Calculated properties

When WS2 (R3m) is measured, the electron affinity is 3.62 eV (film, 1 layer, inverse photoemission with UPS). Calculations on a 2D sheet of WS$_{2}$ (space group P6$_{3}$/mmc) (2 monolayers) with PBE0@PBE yield an electron affinity (EA) of 3.31 eV.

Calculations on the (100) facet of SnSiO$_{4}$ (space group I$\bar{4}$) (7.9 Å slab) with HSEsol yield an electron affinity (EA) of 4.95 eV.

Calculations on the (11$\bar{2}$0) facet of SnCSi$_{6}$ (space group R3m) (3.8 Å slab) with DFT (PBE) yield an electron affinity (EA) of 4.49 eV.

Calculations on the (11$\bar{2}$0) facet of Pb$_{3}$S$_{2}$Se (space group P$\bar{3}$m1) (4.2 Å slab) with hybrid DFT (HSE06) yield an electron affinity (EA) of 2.89 eV.

With DFT (PBE), we obtain for the (11$\bar{2}$0) facet of HfAlN$_{2}$F (space group P$\bar{6}$m2) (11.6 Å slab) an electron affinity (EA) of 3.46 eV.

Calculations on a sheet of Ga3P3H2 (space group R3m) (2 layers) with optB88-vdW (remark: doubtful) yield an electron affinity (EA) of 2.49 eV.

Calculations on the (010) facet of ScInN$_{2}$ (space group Cm) (8.9 Å slab) with PBE0 yield an electron affinity (EA) of 2.44 eV.

Calculations on a neutral vacant Te site (site 5 of 6) in a sheet of Bi$_{3}$SbTe$_{6}$ (20-atom simulation cell) with DFT (PBEsol) (remark: doubtful) yield an electron affinity (EA) of 4.32 eV.

With DFT (r2SCAN), we obtain for a 2D sheet of WSSe (space group R3m) (3 monolayers) (remark: doubtful) an electron affinity (EA) of 5.19 eV.

Calculations on a 2D sheet of BiSbS$_{3}$ (space group P2$_{1}$/m) (1 monolayer) with optB88-vdW yield an electron affinity (EA) of 5.45 eV.

Calculations on the (11$\bar{2}$0) facet of CuAgBr$_{2}$ (space group R3m) (8.4 Å slab) with HSEsol yield an electron affinity (EA) of 4.03 eV.

Calculations on the (110) facet of zircon (ZrSiO$_{4}$) (9.4 Å slab) with RPBE yield an electron affinity (EA) of 3.50 eV.

With rSCAN, we obtain for the (100) facet of Al$_{2}$InPAs$_{2}$ (space group Imm2) (4.1 Å slab) an electron affinity (EA) of 3.68 eV.

Measurements on SiO2 (amorphous) find an electron affinity of 0.9 eV (298 K). Calculations on the (110) facet of stishovite (SiO$_{2}$) (space group P4$_{2}$/mnm) (6.0 Å slab) with DFT (LDA) yield an electron affinity (EA) of 4.40 eV.

Calculations on a 2D sheet of monoclinic NbSeSBr2 (space group C2/m) (thickness of 2 layers) with PBE+D3(BJ) yield an electron affinity (EA) of 4.41 eV.

With HSE06@PBE, we obtain for the (110) facet of zinc blende SiGe (film thickness: 7.9 Å, termination: H) an electron affinity (EA) of 3.04 eV.

Calculations on the (001) facet of anhydrite (CaSO$_{4}$) (space group Cmcm) (14.0 Å slab) with r2SCAN+D3(BJ) yield an electron affinity (EA) of 1.09 eV.

When GeSe (Pnma) is measured, the electron affinity is 4.27 eV (ionisation energy less the band gap). With DFT (PBE), we obtain for a 2D sheet of alpha-GeSe (3 monolayers) an electron affinity (EA) of 3.61 eV.

Calculations on the (010) facet of Ge$_{2}$STe (space group Cm) (12.1 Å slab) with revPBE yield an electron affinity (EA) of 3.79 eV.

Calculations on the (0001) facet of phenacite-type Ge$_{3}$N$_{4}$ (4.7 Å slab) with DFT (PBE) yield an electron affinity (EA) of 5.71 eV.

Calculations on the (110) facet of In$_{2}$NP (space group Pmc2$_{1}$) (13.3 Å slab) with r2SCAN+D4 yield an electron affinity (EA) of 4.65 eV.

In the lab, SrO (Fm-3m) shows an electron affinity of 1 eV. Calculations on the (001) facet of rock salt SrO (15.6 Å slab) with DFT (PBE) yield an electron affinity (EA) of 1.14 eV.

With DFT (PBE), we obtain for the (100) facet of In$_{3}$P$_{2}$Sb (space group I$\bar{4}$m2) (6.5 Å slab) an electron affinity (EA) of 4.63 eV.

In the lab, In2O3 (Ia-3) shows an electron affinity of 4.45 eV. Calculations on the (0001) facet of corundum-type In$_{2}$O$_{3}$ (space group R$\bar{3}$c) (7.4 Å slab) with DFT (PBE) yield an electron affinity (EA) of 5.01 eV.

In the lab, AlN (P63mc) shows an electron affinity of 1.9 eV. With HSE06@PBE, we obtain for the (110) facet of zinc blende AlN (9.3 Å slab) an electron affinity (EA) of 2.72 eV.

With DFT (PBEsol), we obtain for a slab model of the (001) surface of ZrO$_{2}$ (≈8 Å thick, O → Se substitution at the outermost O sites) an electron affinity (EA) of 5.10 eV.

With DFT (PBEsol), we obtain for the (11$\bar{2}$0) facet of Ga$_{2}$AlAs$_{3}$ (space group P3m1) (10.0 Å slab) an electron affinity (EA) of 4.41 eV.

With DFT (PBEsol), we obtain for the (010) surface of CdZnSe2 (space group Cm) (8.3 Å film) an electron affinity (EA) of 4.06 eV.

Calculations on the (0001) surface of CoAlO3 (space group R-3) (8.6 Å film) with DFT (PBE) yield an electron affinity (EA) of 5.48 eV.

Calculations on the (11$\bar{2}$0) facet of ZnCdSeTe (space group R3m) (8.4 Å slab) with DFT (LDA) yield an electron affinity (EA) of 4.13 eV.

Calculations on the (11$\bar{2}$0) facet of Y$_{3}$Si$_{2}$I (space group P$\bar{3}$m1) (4.1 Å slab) with DFT (PBEsol) yield an electron affinity (EA) of 3.36 eV.

With PBE+D3(BJ), we obtain for the (11$\bar{2}$0) facet of Al$_{4}$P$_{3}$As (space group R3m) (5.9 Å slab) an electron affinity (EA) of 5.11 eV.